Crystal	Symmetry	System	Functional	Result	lab value
Sr6RhGa2	P31m	-	r2SCAN+SOC	N(E) within ~0.4 eV of EF 0.684 states/eV per atom	-
γ′-Ni3Al	Pm-3m	-	HSE06	N(E) within ~0.4 eV of EF 0.230 states/eV per atom; spin polarisation of the electronic states near the Fermi level 0.71 %; maximum local spin moment 0.515 μ_B	ordered moment = 0.075 μB (cubic Cu3Au type (L1_2), for Ni, magnetisation)
Sr2PdNi3Ge4	C222	Al dopant on a Ge site (site 1 of 3), 1 in 12	rev-vdW-DF2	N(E) within ~0.4 eV of EF 0.597 states/eV per atom	-
BaSc4Al5	P4/mmm	Sn dopant on an Al site (site 3 of 3), 1 in 20	HSEsol	N(E) within ~0.4 eV of EF 0.466 states/eV per atom	-
ScNb2Si2	P4/mbm	neutral Nb vacancy, 30-atom cell	r2SCAN+D3(BJ)+SOC	N(E) within ~0.4 eV of EF 0.557 states/eV per atom	-
Zr6RhSb2	P31m	-	r2SCAN+SOC	N(E) within ~0.4 eV of EF 0.744 states/eV per atom	-
Ta3Mo13	Amm2	Nb dopant on a Ta site (site 1 of 2), 1 in 6	HSE12s	N(E) within ~0.4 eV of EF 0.409 states/eV per atom	-
ordered VNi4Al0.5Ga0.5	P-1	-	r2SCAN+rVV10	N(E) within ~0.4 eV of EF 0.793 states/eV per atom	-
ordered CaCd0.75Hg0.25Ge	I-42m	-	PBEsol	N(E) within ~0.4 eV of EF 0.281 states/eV per atom; mixing enthalpy with respect to P4/nmm CaHgGe and P4/nmm CaCdGe -2.529 meV per atom	-
Mg2RhAu	Fm-3m	neutral Rh-on-Au antisite defect, 32-atom cell	r2SCAN+SOC	N(E) within ~0.4 eV of EF 0.320 states/eV per atom	-
NiAs-type TiS	-	Cu dopant on a Ti site, 1 in 18	HISS	N(E) within ~0.4 eV of EF 0.460 states/eV per atom	-
CaF2-type CoSi2	-	-	PBEsol	N(E) within ~0.4 eV of EF 0.369 states/eV per atom	-
Au8Ag3In2	Cmmm	neutral Au-on-Ag antisite (12-fold site), 26-atom cell	BEEF-vdW	N(E) within ~0.4 eV of EF 0.314 states/eV per atom	-
Zr4As3	I-43d	neutral Zr vacancy, 28-atom cell	r2SCAN	N(E) within ~0.4 eV of EF 0.541 states/eV per atom	-
ScHf2B6	P-31m	Zr dopant on a Hf site, 1 in 12	LDA	N(E) within ~0.4 eV of EF 0.178 states/eV per atom	-
CaLaPt4	F-43m	-	r2SCAN	N(E) within ~0.4 eV of EF 0.564 states/eV per atom	-
TiTa3Mo4	P4/mmm	-	PBEsol	N(E) within ~0.4 eV of EF 0.976 states/eV per atom	-
YSi3	I4/mmm	Ti dopant on an Y site (17-fold site), 1 in 8	HSE06	N(E) within ~0.4 eV of EF 0.334 states/eV per atom	-
HfAgZn	P4/nmm	-	optPBE-vdW	N(E) within ~0.4 eV of EF 0.553 states/eV per atom	-
Zr3SnN	Cmcm	P substituting for N, 1 in 6	PBEsol	N(E) within ~0.4 eV of EF 0.515 states/eV per atom	-
PdAl	P2_13	vanadium dopant on a Pd site, 6.25% V	HSE06	N(E) within ~0.4 eV of EF 0.198 states/eV per atom; spin polarisation of the electronic states near the Fermi level 9.79 %; cell spin magnetic moment 3.057 μ_B; maximum local spin moment 2.508 μ_B	-
CaLa2Zn	P4/mmm	neutral Zn vacancy, 32-atom cell	r2SCAN+SOC	N(E) within ~0.4 eV of EF 1.169 states/eV per atom	-
ScMnFe4	F-43m	Os dopant on a Fe site, 1 in 16	PBEsol	N(E) within ~0.4 eV of EF 1.002 states/eV per atom; spin polarisation of the electronic states near the Fermi level 25.23 %; cell spin magnetic moment 37.42 μ_B; maximum local spin moment 3.254 μ_B	-
TiNbCN	P-6m2	P dopant on a C site (next to 5 Nb), 8.33% P	PBEsol	N(E) within ~0.4 eV of EF 0.485 states/eV per atom	-